Calculated properties

Crystal; Space group; Case; Functional; Remark; Result; measured
VIr7; Fm-3m, No. 225; point defect Vac_Ir× (next to 12 Ir), 32-atom host supercell, Ir-rich regime; optB86b-vdW; doubtful: it includes the strain energy of another functional's geometry; formation enthalpy 2.04 eV; -
In2Ga2PAs3; Pm, No. 6; point defect Si_As (site 6 of 6), 1-in-12 replacement; PET-OMAD-S+D3(BJ) (machine-learned potential); -; energy of substitution 1.16 eV; -
Ga7P6As; Cm; S substituting for P (site 4 of 6), 1 in 12; OFR2; doubtful: it includes the strain energy of another functional's geometry; energy of substitution 0.66 eV; -
Ti2V2CN3; R-3m, No. 166; point defect P_N (next to 6 V), 1-in-12 replacement; vdW-DF; -; "electronic DOS in a window of about ±0.4 eV centered on the Fermi energy 0.428 states/eV per atom; spin polarisation near the Fermi level 9.41 %; M_tot per cell 2.51 Bohr magnetons; highest spin magnetic moment among all atomic sites 1.155 Bohr magnetons"; -
MgPd5Ag4; P4/mmm, No. 123; -; EAM (force field); doubtful: it relaxed to a cell whose proportions differ from the given one's by over 8%; "elastic modulus C11 107.8 GPa; elastic modulus C12 128.7 GPa; elastic modulus C13 108.1 GPa; elastic modulus C33 111.2 GPa; elastic modulus C44 62.35 GPa"; -
Co6BSi2; P-62m, No. 189; point defect V_Si×, supercell size: 27 atoms; PBEsol+DMFT; -; "largest long-lived d-shell local moment in the paramagnetic state 0.562 Bohr magnetons; largest unscreened (instantaneous) d-shell local moment 1.509 Bohr magnetons"; -
Y2Co2Ga; P4/mbm, No. 127; -; PET-OMat-S (machine-learned potential); -; "Voigt–Reuss–Hill shear modulus 39.29 GPa; modulus of elasticity (Hill average) 102.4 GPa; elastic modulus C11 135.9 GPa; elastic modulus C12 50.39 GPa; elastic modulus C13 69.51 GPa; elastic modulus C33 132.7 GPa"; -
LaRuGe3 (100); I4mm, No. 107; film thickness 6.6 Å; optB88-vdW; -; electronic DOS in a window of about ±0.2 eV centered on the Fermi energy 0.546 states/eV per atom; -
K2LiScCl6; I4/m, No. 87; -; r2SCAN; -; "unit-cell parameter a 6.949 Å; unit-cell edge length c 10.25 Å"; -
MnAl; P4/mmm, No. 123; -; OFR2; -; "electronic DOS in a window of about ±0.4 eV centered on the Fermi energy 0.535 states/eV per atom; spin polarisation near the Fermi level -39.13 %; highest spin magnetic moment among all atomic sites 2.452 Bohr magnetons"; MnAl (τ, P4/mmm): ordered moment = 1.94 μB (for Mn)
Cr3N2; C2/m, No. 12; point defect O_N (site 2 of 3), 1-in-18 replacement; r2SCAN+rVV10; doubtful: it includes the strain energy of another functional's geometry; energy of substitution -0.84 eV; -
SrRuFeGe2 (100); I-4m2, No. 119; film thickness 4.1 Å; HSE06; -; "electronic DOS in a window of about ±0.2 eV centered on the Fermi energy 0.310 states/eV per atom; spin polarisation near the Fermi level 29.86 %; highest spin magnetic moment among all atomic sites 3.063 Bohr magnetons"; -
Sc4ZrAg5; P4/mmm, No. 123; -; PET-OMat-S (machine-learned potential); -; mean atomic volume 20.3 Å³ per atom; -
ZrTaSi; P4/nmm, No. 129; point defect V_Zr×, supercell size: 24 atoms; r2SCAN; -; "average nearest-neighbor outward relaxation at the defect site -0.006 Å; largest displacement magnitude among host-lattice atoms 0.031 Å"; -
Al2BP2As; P3m1, No. 156; -; PBEsol; -; "hole effective mass (harmonic mean over directions) 0.281 m_0; Voigt–Reuss–Hill shear modulus 54.62 GPa; modulus of elasticity (Hill average) 137.3 GPa; elastic modulus C11 167.2 GPa; elastic modulus C12 50.50 GPa"; -
Mg5Y (101); P4/mmm, No. 123; film thickness 13.3 Å; PBEsol; -; electronic DOS in a window of about ±0.2 eV centered on the Fermi energy 0.761 states/eV per atom; -
Sc2InN; P63/mmc; (10-10) surface, 5.6 Å film; PET-MAD-S 1.6 (machine-learned potential); -; surface formation energy 1.58 J/m2; -
TiAl2 (100); Pmmn, No. 59; film thickness 4.6 Å; LDA; -; electronic DOS in a window of about ±0.2 eV centered on the Fermi energy 1.114 states/eV per atom; -
Sr3Ni3Ga4; R3m, No. 160; -; HSE06; doubtful: it includes the strain energy of another functional's geometry; formation energy per atom -0.44 eV/atom; -
TiS2; C2/m, No. 12; 2D sheet, 1L nanosheet; HSE06+D3(BJ); -; calculated energy gap 0.78 eV; TiS2 (P-3m1): band gap = 1.0 eV (film, 1 layer, ARPES)
YCoRuGe2; I-4m2, No. 119; -; MACE-MPA-0 (machine-learned potential); -; bulk modulus 122 GPa; -
LaHf2Ir2 (100); I4/mmm, No. 139; film thickness 4.5 Å; PBEsol; -; calculated energy gap 0.00 eV; -
Pd2SeS3; Pc, No. 7; point defect V_Pd× (site 2 of 2), supercell size: 24 atoms, reference: pure elements; HSE06; doubtful: it includes the strain energy of another functional's geometry; formation enthalpy 2.87 eV; -
La4SnAsS2; P2/m; Pb substituting for As, 1 in 4; r2SCAN+SOC; doubtful: it includes the strain energy of another functional's geometry; energy of substitution 2.30 eV; -
V2TiMoS8; Pmm2; neutral Mo-on-V antisite (site 1 of 2), 24-atom cell, from the pure elements; r2SCAN+D3(BJ); -; formation enthalpy 0.50 eV; -
wurtzite ZnS; P63mc; Bi substituting for Zn, 1 in 18; AM05; -; "M_tot per cell 0.978 Bohr magnetons; highest spin magnetic moment among all atomic sites 0.349 Bohr magnetons"; -
Pd5Se2 (001); C2/c, No. 15; film thickness 8.2 Å; HSE06; -; workfunction 5.03 eV; -
WO3; Pm-3m; Cu substituting for W, 12.5% Cu; HSE06; doubtful: the moment doesn't fit the electron count, so bands are partly filled on this k-mesh; "calculated HOMO-LUMO gap 0.000 eV; M_tot per cell 0.750 Bohr magnetons; highest spin magnetic moment among all atomic sites 0.075 Bohr magnetons"; -
Sn4SiCGe4; P1, No. 1; -; HSE06; -; calculated energy gap 0.41 eV; -
Ca3CuN2O; P4/mmm, No. 123; -; PBEsol; -; "elastic modulus C33 247.8 GPa; elastic modulus C44 45.73 GPa; ν_VRH 0.262; longitudinal wave velocity of the polycrystalline aggregate 6.828 km s⁻¹; transverse sound velocity vt of the polycrystalline aggregate 3.878 km s⁻¹; Debye temperature ΘD from the average sound velocity 525.8 K"; -
CdHg4Se4Te; I-4m2; (100) surface, 6.6 Å film; PBEsol; -; surface formation energy 0.24 J/m2; -
Pt5Pd (110); P4/mmm, No. 123; film thickness 5.9 Å; MACE-MPA-0 (machine-learned potential); -; surface formation energy 1.90 J/m2; -